Simulation summary

DFT (r2SCAN) run on Ca4ZrN4 (P-1, no. 2) finished: pressure coefficient of the band gap dE_g/dP = 23.4 meV/GPa, computed V(dE_g/dV) = -2.16 eV, computed volume deformation potential of the minimum direct band gap = -1.55 eV, B = 92.5 GPa
r²SCAN+rVV10 run on rock salt SrS finished: pressure coefficient of the band gap dE_g/dP = -37.5 meV/GPa, computed V(dE_g/dV) = 2.04 eV, computed volume deformation potential of the minimum direct band gap = 1.96 eV, B = 54.3 GPa [observed: bulk modulus = 58 GPa]
r²SCAN+rVV10 run on C16H24CoKO10 (R3) finished: pressure coefficient of the band gap dE_g/dP = -2.7 meV/GPa, computed V(dE_g/dV) = 0.03 eV, B = 11.5 GPa
r²SCAN+U run on K2FeP2O7 (P-42_1m, no. 113) finished: pressure coefficient of the band gap dE_g/dP = -11.3 meV/GPa, computed V(dE_g/dV) = 0.54 eV, computed volume deformation potential of the minimum direct band gap = 0.54 eV, normalized volume derivative of the magnetic moment, (V/M)(dM/dV) = 0.02, B = 48.1 GPa
r²SCAN+U run on TmCrTeO6 (P-31c, no. 163) (remark: 4f levels left out; 4f moments left out) finished: pressure coefficient of the band gap dE_g/dP = 21.5 meV/GPa, computed V(dE_g/dV) = -3.57 eV, normalized volume derivative of the magnetic moment, (V/M)(dM/dV) = 0.12, B = 166 GPa
r²SCAN+rVV10 run on BaYSe2F (P4/mmm, no. 123) finished: pressure coefficient of the band gap dE_g/dP = -20.6 meV/GPa, computed V(dE_g/dV) = 1.27 eV, computed volume deformation potential of the minimum direct band gap = 0.54 eV, B = 61.6 GPa
DFT (r2SCAN) run on orthorhombic perovskite PrInO3 (remark: 4f levels left out) finished: pressure coefficient of the band gap dE_g/dP = 43.8 meV/GPa, computed V(dE_g/dV) = -7.07 eV, computed volume deformation potential of the minimum direct band gap = -7.07 eV, B = 161 GPa
r²SCAN+U run on ZnIn2CrF6 (I4/mmm, no. 139) finished: pressure coefficient of the band gap dE_g/dP = -85.9 meV/GPa, computed V(dE_g/dV) = 5.05 eV, computed volume deformation potential of the minimum direct band gap = 5.37 eV, normalized volume derivative of the magnetic moment, (V/M)(dM/dV) = 0.04, B = 58.8 GPa
r²SCAN+U run on Zn2Cr2O7 (Cm, no. 8) finished: pressure coefficient of the band gap dE_g/dP = -17.9 meV/GPa, computed V(dE_g/dV) = 1.84 eV, normalized volume derivative of the magnetic moment, (V/M)(dM/dV) = 0.00, B = 103 GPa
DFT (r2SCAN) run on C-type Tb2O3 (remark: 4f levels left out) finished: pressure coefficient of the band gap dE_g/dP = 25.8 meV/GPa, computed V(dE_g/dV) = -3.93 eV, computed volume deformation potential of the minimum direct band gap = -4.16 eV, B = 153 GPa [observed: bulk modulus = 148 GPa (C-type cubic bixbyite, powder, 300 K, high-pressure XRD)]
r²SCAN+rVV10 run on Sc2Te3 (R-3, no. 148) finished: pressure coefficient of the band gap dE_g/dP = -81.0 meV/GPa, computed V(dE_g/dV) = 3.40 eV, computed volume deformation potential of the minimum direct band gap = 3.32 eV, B = 41.9 GPa
r²SCAN+rVV10 run on ordered Cd0.5Zn0.5Te (I-42d, no. 122) finished: pressure coefficient of the band gap dE_g/dP = 84.3 meV/GPa, computed V(dE_g/dV) = -3.98 eV, computed volume deformation potential of the minimum direct band gap = -3.98 eV, B = 47.2 GPa
r²SCAN+rVV10 run on C10H6N2O4 (P-1, no. 2) finished: pressure coefficient of the band gap dE_g/dP = -111 meV/GPa, computed V(dE_g/dV) = 1.23 eV, computed volume deformation potential of the minimum direct band gap = 0.74 eV, B = 11.0 GPa
DFT (r2SCAN) run on NdMo2SbO9 (C2/c) (remark: 4f levels left out) finished: pressure coefficient of the band gap dE_g/dP = -39.0 meV/GPa, computed V(dE_g/dV) = 1.78 eV, computed volume deformation potential of the minimum direct band gap = 1.80 eV, B = 45.7 GPa
r²SCAN+rVV10 run on C9H4FeN2O4 (P2_1/c, no. 14) finished: pressure coefficient of the band gap dE_g/dP = -24.7 meV/GPa, computed V(dE_g/dV) = 0.64 eV, computed volume deformation potential of the minimum direct band gap = 0.53 eV, normalized volume derivative of the magnetic moment, (V/M)(dM/dV) = 0.01, B = 26.0 GPa
r²SCAN+rVV10 run on NaC10NF14 (P-1, no. 2) finished: pressure coefficient of the band gap dE_g/dP = 45.9 meV/GPa, computed V(dE_g/dV) = -0.71 eV, computed volume deformation potential of the minimum direct band gap = -0.79 eV, B = 15.5 GPa
r²SCAN+rVV10 run on C7H3N2NaO6 (P3_121, no. 152) finished: pressure coefficient of the band gap dE_g/dP = -30.1 meV/GPa, computed V(dE_g/dV) = 0.71 eV, computed volume deformation potential of the minimum direct band gap = 0.57 eV, B = 23.7 GPa
DFT (r2SCAN) run on Ga3O3N (P-6, no. 174) finished: pressure coefficient of the band gap dE_g/dP = 38.6 meV/GPa, computed V(dE_g/dV) = -5.73 eV, computed volume deformation potential of the minimum direct band gap = -5.73 eV, B = 149 GPa
DFT (r2SCAN) run on K2Hf(PO4)2 (P-3, no. 147) finished: pressure coefficient of the band gap dE_g/dP = 94.7 meV/GPa, computed V(dE_g/dV) = -4.02 eV, B = 42.4 GPa
DFT (r2SCAN) run on Ca2Al2O5 (Fmmm) finished: pressure coefficient of the band gap dE_g/dP = 20.3 meV/GPa, computed V(dE_g/dV) = -2.93 eV, computed volume deformation potential of the minimum direct band gap = -2.93 eV, B = 144 GPa
DFT (r2SCAN) run on MgTaNiIr (F-43m) finished: pressure coefficient of the band gap dE_g/dP = -3.5 meV/GPa, computed V(dE_g/dV) = 0.70 eV, computed volume deformation potential of the minimum direct band gap = 0.32 eV, normalized volume derivative of the magnetic moment, (V/M)(dM/dV) = 1.06, B = 200 GPa
r²SCAN+rVV10 run on Sc2SnSe4 (C2/m, no. 12) finished: pressure coefficient of the band gap dE_g/dP = -70.6 meV/GPa, computed V(dE_g/dV) = 3.53 eV, computed volume deformation potential of the minimum direct band gap = 3.69 eV, B = 50.0 GPa
DFT (r2SCAN) run on NiAl2S4 (Imma) finished: pressure coefficient of the band gap dE_g/dP = -27.9 meV/GPa, computed V(dE_g/dV) = 2.55 eV, computed volume deformation potential of the minimum direct band gap = 2.55 eV, normalized volume derivative of the magnetic moment, (V/M)(dM/dV) = 0.28, B = 91.5 GPa
DFT (r2SCAN) run on BiGaSeO6 (P-31c, no. 163) finished: pressure coefficient of the band gap dE_g/dP = 12.2 meV/GPa, computed V(dE_g/dV) = -1.89 eV, computed volume deformation potential of the minimum direct band gap = -0.54 eV, B = 155 GPa
DFT (r2SCAN) run on K2MgPt2O6 (C2/m, no. 12) finished: pressure coefficient of the band gap dE_g/dP = 35.2 meV/GPa, computed V(dE_g/dV) = -3.14 eV, computed volume deformation potential of the minimum direct band gap = -2.83 eV, B = 89.4 GPa
r²SCAN+rVV10 run on BiAsTeSe2 (R3m, no. 160) finished: pressure coefficient of the band gap dE_g/dP = -150 meV/GPa, computed V(dE_g/dV) = 4.73 eV, computed volume deformation potential of the minimum direct band gap = 4.73 eV, B = 31.6 GPa
DFT (r2SCAN) run on Mg2HfTiN4 (P2/m) finished: pressure coefficient of the band gap dE_g/dP = -5.2 meV/GPa, computed V(dE_g/dV) = 1.06 eV, computed volume deformation potential of the minimum direct band gap = 1.06 eV, B = 204 GPa
DFT (r2SCAN) run on Ag2FeSnS4 (I-42m, no. 121) finished: pressure coefficient of the band gap dE_g/dP = 31.3 meV/GPa, computed V(dE_g/dV) = -1.92 eV, computed volume deformation potential of the minimum direct band gap = -0.62 eV, normalized volume derivative of the magnetic moment, (V/M)(dM/dV) = 0.15, B = 61.2 GPa
DFT (r2SCAN) run on BaSrZn2O2Se2 (P3m1, no. 156) finished: pressure coefficient of the band gap dE_g/dP = 66.8 meV/GPa, computed V(dE_g/dV) = -3.88 eV, computed volume deformation potential of the minimum direct band gap = -3.88 eV, B = 58.1 GPa
r²SCAN+rVV10 run on C16H14K2N6O5 (C2, no. 5) finished: pressure coefficient of the band gap dE_g/dP = -120 meV/GPa, computed V(dE_g/dV) = 1.81 eV, computed volume deformation potential of the minimum direct band gap = 0.94 eV, B = 15.1 GPa
r²SCAN+U run on Mn2Ti3O8 (C2/m, no. 12) finished: pressure coefficient of the band gap dE_g/dP = -17.9 meV/GPa, computed V(dE_g/dV) = 2.73 eV, computed volume deformation potential of the minimum direct band gap = 2.84 eV, normalized volume derivative of the magnetic moment, (V/M)(dM/dV) = 0.07, B = 152 GPa
DFT (r2SCAN) run on CaAsP (Cc, no. 9) finished: pressure coefficient of the band gap dE_g/dP = -44.1 meV/GPa, computed V(dE_g/dV) = 1.85 eV, computed volume deformation potential of the minimum direct band gap = 0.89 eV, B = 41.9 GPa